Within r2SCAN meta-GGA, HfZrNi (space group Pnma) is found to have a ΔE_f of -0.30 eV/atom.

D019 Ti3In was studied in r2SCAN meta-GGA, where its ΔE_f equals -0.18 eV/atom.

LiBeB2C2 (space group P63/mmc) was studied in r2SCAN meta-GGA, where its ΔE_f equals -0.13 eV/atom.

O4N3H9S2 (space group P1) was studied in r2SCAN+D4, where its ΔE_f equals -0.64 eV/atom.

LiV4O5 (space group P-1) was studied in r2SCAN+U, where its ΔE_f equals -2.28 eV/atom.

C15 YIr2 (space group Fd-3m) was studied in DFT (PBE), where its ΔE_f equals -0.80 eV/atom. When YIr2 (Fd-3m) is measured, the formation enthalpy is -178 kJ/mol (give or take 0.029, by direct-synthesis calorimetry).

Within r2SCAN meta-GGA, EuBO3 (space group P21) is found to have a ΔE_f of -2.94 eV/atom.

Within r2SCAN meta-GGA, Mn3Ni8Al5 (space group Pm-3m) is found to have a ΔE_f of -0.53 eV/atom.

Within r2SCAN+U, Sr2YUO6 (space group P21/c) is found to have a ΔE_f of -3.61 eV/atom.

Within r2SCAN+U, Rb2CrO3 (space group Cmce) is found to have a ΔE_f of -1.97 eV/atom.

KCrCl2 (space group C2/m) was studied in r2SCAN+rVV10, where its ΔE_f equals -1.40 eV/atom.

K4Li3As7Te7O42 (space group P3) was studied in r2SCAN+rVV10, where its ΔE_f equals -1.42 eV/atom.

Within r2SCAN meta-GGA, WO3 (space group Pnma) is found to have a ΔE_f of -2.23 eV/atom. When WO3 (monoclinic, P21/c) is measured, the formation enthalpy is -842.7 kJ/mol (298 K).

K2PtTe (space group P63/mmc) was studied in r2SCAN meta-GGA, where its ΔE_f equals -0.60 eV/atom.

MnB (space group I41/amd) was studied in r2SCAN meta-GGA, where its ΔE_f equals -0.46 eV/atom. Measurements on MnB (Pnma) find a formation enthalpy of -75.3 kJ/mol (298 K).

Within HSE06 hybrid DFT, Ba4PdF10 (space group I4/m) (nonmagnetic calculation) is found to have a ΔE_f of -3.46 eV/atom.